Task: estimate the DFT (PBEsol) result for AgAu2 (I4/mcm).
Answer: density of states within about 0.2 eV of the Fermi level 0.304 states/eV per atom

Task: estimate the PBE+SOC result for rutile O2Ru (lattice parameters set to RhO2 values).
Answer: density of states within about 0.2 eV of the Fermi level 0.559 states/eV per atom

Q: What does DFT (PBE) give for Tl (P63/mmc)?
A: The density of states within about 0.2 eV of the Fermi level is 0.442 states/eV per atom and the mean Fermi velocity is 10.73 10⁵ m/s.

Q: What does SCAN give for AlN2Ti (P4/nmm) (lattice parameters set to ScAlN2 values)?
A: The density of states within about 0.2 eV of the Fermi level is 0.244 states/eV per atom.

Task: estimate the DFT (PBEsol) result for bcc Cr (under 6 GPa).
Answer: density of states within about 0.2 eV of the Fermi level 0.675 states/eV per atom, mean Fermi velocity 5.496 10⁵ m/s, shear modulus (Hill average) 136.8 GPa, Young's modulus (Hill average) 357.7 GPa, elastic constant C11 568.6 GPa and elastic constant C12 180.7 GPa
In experiments on Cr (Im-3m) at ambient pressure, the shear modulus is 115 GPa (polycrystal, 298 K), the Young's modulus is 277 GPa, the C11 is 346 GPa (single crystal) and the C12 is 67.8 GPa (single crystal, 293 K).

Q: What does DFT (PBEsol) give for AlB2-type B2Mg (P6/mmm) (-1.6% uniaxial strain parallel to [0001])?
A: The density of states within about 0.2 eV of the Fermi level is 0.231 states/eV per atom, the mean Fermi velocity is 8.521 10⁵ m/s, the Drude plasma energy (mean over directions) is 7.189 eV, the Drude plasma energy (in the basal plane) is 7.171 eV, the Drude plasma energy (along c) is 7.223 eV and the resistivity times mean free path, ρλ (mean over directions) is 8.889 10⁻¹⁶ Ω m².
As measured, B2Mg (P6/mmm) has a plasma energy of 6.3 eV (roughly, along c, from the spectral weight below 1.7 eV, at room temperature, by ellipsometry and reflectivity, on a single crystal). As measured, unstrained B2Mg (P6/mmm) has a plasma energy of 6.3 eV (in the basal plane, 295 K, ellipsometry and reflectivity).

Q: What does SCAN give for In3Lu (Pm-3m)?
A: The density of states within about 0.2 eV of the Fermi level is 0.397 states/eV per atom.

Task: estimate the rev-vdW-DF2 result for alpha′-Ag3In (under 7.5 GPa) (remark: doubtful).
Answer: density of states within about 0.2 eV of the Fermi level 0.273 states/eV per atom

Task: estimate the BLYP result for NbP2Ta (P4/mmm).
Answer: density of states within about 0.2 eV of the Fermi level 0.737 states/eV per atom

Q: What does DFT (PBE) give for fluorite-type H2Sc?
A: The density of states within about 0.2 eV of the Fermi level is 0.241 states/eV per atom and the mean Fermi velocity is 5.490 10⁵ m/s.

Q: What does DFT (PBEsol) give for Cu3Au-type Ir3Zr?
A: The density of states within about 0.2 eV of the Fermi level is 0.672 states/eV per atom, the mean Fermi velocity is 5.246 10⁵ m/s, the shear modulus (Hill average) is 167.1 GPa, the Young's modulus (Hill average) is 422.4 GPa, the elastic constant C11 is 445.3 GPa and the elastic constant C12 is 225.1 GPa.

Task: estimate the WC result for Mo3N4V (P-6m2).
Answer: density of states within about 0.2 eV of the Fermi level 0.465 states/eV per atom